First-principles data

TlSe-type InTlTe$_2$, at 3 GPa
functional: r2SCAN
volume: 30.8 Å³/atom
experiment: InTlTe2 (I4/mcm) at ambient pressure: volume = 32.38 Å³/atom (diffraction)

tetragonal AlPd$_6$Ta (P4/mmm, no. 123)
functional: PBEsol
lowest optical phonon at the zone centre (negative if imaginary): 108.2 cm⁻¹

Sn3P4 (P-43m)
functional: PBEsol
bulk modulus: 43 GPa

orthorhombic PdRb$_2$F$_2$Cl$_2$ (Pmm2, no. 25)
functional: DD-RSH-CAM
calculated smallest direct gap: 6.766 eV

monoclinic SnCuAg (Cc, no. 9)
functional: LDA
calculated band gap: 0.00 eV

Lu2TiO5 (C2/c)
functional: r2SCAN
remark: doubtful
electron effective mass: 3.42 m_e

CaMg2Pt2 (I4/mmm), on the lattice of CaMg2Au2
functional: PBEsol
resistivity from phonons at 300 K (in the basal plane): 15.19 μΩ cm
resistivity from phonons at 300 K (along c): 4.766 μΩ cm
electron-phonon coupling constant λ: 0.228
electrons' mean free path at 300 K: 17.42 nm

tetragonal PbZnLi$_2$O$_4$ (I$\bar{4}$2m, no. 121)
functional: PBEsol
remark: doubtful
static dielectric constant: 10.5

trigonal Ga$_3$CuSc$_2$ (P3m1, no. 156)
functional: r2SCAN
remark: without LO-TO splitting
highest zone-center phonon: 267 cm-1

trigonal Cr$_2$VS$_6$ (P$\bar{3}$1m, no. 162)
functional: HSE06
remark: doubtful: it includes the strain energy of another functional's geometry
energy of mixing from VS2 and CrS2 in the P-3m1 structure: -12.11 meV/atom

SnGe4C (I-4m2), at 2 GPa
functional: WC
calculated band gap: 0.00 eV

LaRh2Si2N (I4/mmm)
functional: MS0
density of states within about 0.2 eV of the Fermi level: 0.318 states/eV per atom

tetragonal PbHf$_2$ (I4/mcm, no. 140)
functional: PET-OMat-S (machine-learned potential)
remark: without LO-TO splitting
highest zone-center phonon: 198 cm-1

O3-CoNaO$_2$ (R$\bar{3}$m, no. 166), -1% biaxial strain in the (0001) plane
functional: AM05+U
energy relative to the unstrained cell: 2.398 meV/atom
mean in-plane stress, positive in tension: -3.870 GPa

tetragonal InBa$_2$O$_3$Cl (P4/nmm, no. 129)
functional: AM05
calculated band gap: 2.05 eV

C2GeSi9 (P3m1)
functional: OFR2
formation energy: 0.28 eV/atom

KAgSe (P4/nmm)
functional: HSE06
volume: 26.5 Å³/atom
experiment: volume = 25.84 Å³/atom (diffraction)

LiCu3TiTe4 (P-43m), +4.5% biaxial strain in the (111) plane, other dimensions held
functional: PET-MAD-S 1.6 (machine-learned potential)
energy relative to the unstrained cell: 25.58 meV/atom
mean in-plane stress, positive in tension: 3.343 GPa

cubic MgS$_2$ (Pa$\bar{3}$, no. 205), +2% biaxial strain in the (001) plane
functional: PBEsol
volume: 19.1 Å³/atom

monoclinic Lu$_4$N$_2$Te$_2$Se (C2/m, no. 12)
functional: PBEsol
volume: 22.6 Å³/atom

tetragonal Mn$_2$P (P4/nmm, no. 129)
functional: SevenNet-l3i5 (machine-learned potential)
remark: not the ground state
formation energy: -0.52 eV/atom

orthorhombic Ta$_3$HfC$_4$ (Cmmm, no. 65)
functional: r2SCAN-L
density of states within about 0.2 eV of the Fermi level: 0.302 states/eV per atom

orthorhombic Nb$_2$TaC$_2$ (Immm, no. 71), on the lattice of ZrNb2C2
functional: HISS+SOC
density of states within about 0.2 eV of the Fermi level: 0.275 states/eV per atom

α-SnO (P4/nmm), -3% uniaxial strain along [110], other dimensions held
functional: optB88-vdW
lowest optical phonon at the zone centre (negative if imaginary): 107.9 cm⁻¹

orthorhombic Na$_2$Rb$_3$I$_5$ (Immm, no. 71)
functional: r2SCAN
density: 3.719 g/cm³
mean distance to the nearest neighbour: 3.396 Å
lattice constant a: 4.572 Å
lattice constant b: 6.327 Å
lattice constant c: 28.92 Å
mean distance from the Na site to its 5 nearest neighbours: 3.138 Å

TaAgNiCu (I-4m2), on the lattice of TaRhNiCu
functional: optB88-vdW
magnetic moment: 0.00 μB/atom

orthorhombic W$_2$Hf$_2$N$_3$ (Imm2, no. 44)
functional: HSE06
density of states within about 0.2 eV of the Fermi level: 0.406 states/eV per atom

trigonal ZnRbNaS$_2$ (P3m1, no. 156)
functional: PBEsol
remark: doubtful
hole mass (harmonic mean over directions): 1.400 m_e

BaIrNiCu (R3m)
functional: BLYP
volume: 22.7 Å³/atom

hexagonal ZnRu$_3$ (P$\bar{6}$m2, no. 187)
functional: r2SCAN
formation energy: -0.02 eV/atom

Li2PbGeCl6 (R3)
functional: HSE06
lattice constant a: 6.918 Å
lattice constant c: 18.63 Å
density: 3.268 g/cm³
mean distance to the nearest neighbour: 2.453 Å

Ta3Nb3As3Sb2P (C2), at 4 GPa
functional: r2SCAN
remark: without LO-TO splitting
highest zone-center phonon: 362 cm-1